Simulation summary

According to r2SCAN+rVV10, triclinic Ge$_2$Cl$_3$F in P-1, #2 has a volume of 25.5 A^3/atom.
At the r2SCAN level, orthorhombic InGaO$_3$ in Ibca, #73 shows a volume of 11.5 A^3/atom. Experiment gives InGaO3 (P63/mmc) a volume of 11.42 Å³/atom (diffraction).
According to r2SCAN+rVV10, rhombohedral Ca$_3$Ga$_2$S$_6$ in R-3m, #166 has a volume of 22.6 A^3/atom.
According to r2SCANh, Ba7SrCu16O16 in I-42m has a volume of 16.2 A^3/atom.